DFT results

Compound; Symmetry; Method; Result; experiment
Y2Ru2Ge2C; C2/m, #12; DFT (r2SCAN); "interband contribution to ε2 at 3 eV 14; interband contribution to ε2 at 5 eV 8.6"; -
La2Ir4PtGe3; P-4m2; DFT (r2SCAN); "shear modulus of elasticity 43.6 GPa; Young modulus 120 GPa; ν 0.38; density 12.8 g/cc; bulk modulus 166 GPa; universal anisotropy 0.24"; -
K3SmNb2O8; P-3m1, #164; r2SCAN shifted to the HSE06 gap; "real part of the refractive index at 589 nm with the electric field perpendicular to c 1.78; real part of the refractive index for E ∥ c at 589 nm 1.85"; -
LiBaSbSe3; Pbam; r2SCAN+rVV10; volume 29 Å³/atom; volume = 29.05 Å³/atom (293 K, diffraction)
Ti5NbC3; C2/m; DFT (r2SCAN); "principal EFG component Vzz at the Nb site 15.7 ×10²¹ V/m²; asymmetry parameter of the electric field gradient at Nb 0.84; magnitude of the Nb quadrupole coupling constant 121 MHz; highest nuclear quadrupole resonance frequency of niobium 19.0 MHz"; -
Ti4ZnSn; Pmmn, #59; DFT (r2SCAN); "Ti 3d PDOS per atom integrated over occupied states 3.0; mean energy of the filled titanium 3d states measured from the Fermi level -1.29 eV; Zn 3d PDOS per atom integrated over occupied states 9.9; mean energy of the filled zinc 3d states measured from the Fermi level -7.33 eV; Sn 5s PDOS per atom integrated over occupied states 1.4; mean energy of the filled tin 5s states measured from the Fermi level -8.28 eV"; -
V3W; Fm-3m, #225; DFT (r2SCAN); "interband contribution to ε2 at 0.5 eV 128; interband contribution to ε2 at 0.75 eV 74; interband contribution to ε2 at 1 eV 27; interband contribution to ε2 at 1.25 eV 20; interband contribution to ε2 at 1.5 eV 22; interband contribution to ε2 at 2 eV 24"; -
Zr3RhCu2; Cmmm; DFT (r2SCAN); "optical reflectivity R at 450 nm 37 %; optical reflectivity R at 550 nm 55 %; optical reflectivity R at 633 nm 63 %; optical reflectivity R at 650 nm 64 %"; -
TlMn3S6; P-3m1, #164; r2SCAN+rVV10; "average Tl Bader charge 0.40 e; average Mn Bader charge 1.34 e; average S Bader charge -0.74 e"; -
MoNi; P21/m, #11; DFT (r2SCAN); "average Mo Bader charge 0.42 e; average Ni Bader charge -0.42 e"; -
K3NaIn2Br6; C2/m, #12; r2SCAN+rVV10; valence-band separation Ev1 − Ev2 0.00 eV; -
Rb2Np3ZrO12; R-3m, #166; DFT (r2SCAN); "computed direct gap Eg^dir 1.68 eV; computed energy gap including spin-orbit interaction 1.37 eV"; -
Ta2FePtSn2; I-42d, #122; DFT (r2SCAN); "hydrostatic pressure coefficient of the energy gap 3.4 meV/GPa; computed derivative of the band gap with respect to ln V -0.61 eV; computed V(∂Eg^dir/∂V) -0.91 eV; bulk modulus 181 GPa"; -
KNaLaTaO5; P4/nmm, #129; DFT (r2SCAN); electron band mass 1.00 m₀; -
PbSnAt4; P2/m, #10; r2SCAN+rVV10; "mean Pb Bader volume 28.0 Å3; mean Sn Bader volume 26.7 Å3; mean At Bader volume 51.7 Å3"; -
MgPdAuGa; Pmmm, #47; DFT (r2SCAN); "Ga 4p PDOS per atom integrated over occupied states 2.6; mean energy of the filled gallium 4p states measured from the Fermi level -3.85 eV"; -
KNa2LiFe2Ti2Si8O24; Cc, #9; r2SCAN+U; average O Bader charge -1.58 e; -
tantalum triselenide (TaSe3); P21/m, #11; r2SCAN+rVV10; C46 18.8 GPa; -
K3PtP2; C2/c; r2SCAN+rVV10; "5d-projected local density of states at the Fermi level per eV per platinum atom 0.16; 3p-projected local density of states at the Fermi level per eV per phosphorus atom 0.25"; -
YCoGa; C2/m; DFT (r2SCAN); formation enthalpy -0.4 eV per atom; -
SrPdAs; P-6m2, #187; DFT (r2SCAN); "nearest-neighbour Pd–As distance 2.48 Å; nearest-neighbour Sr–Pd distance 3.33 Å"; -
PdCr2Te6; P-31m, #162; r2SCAN+rVV10; computed energy gap 0.0 eV; -
LaCoSn5; P4/mmm, #123; DFT (r2SCAN); magnitude of the spin contribution to the cobalt magnetic moment in the presence of SOC 1.10 μ_B; -
beta-gold monoselenide; -; r2SCAN+rVV10; density of states at the Fermi level 0.041 per eV per atom; -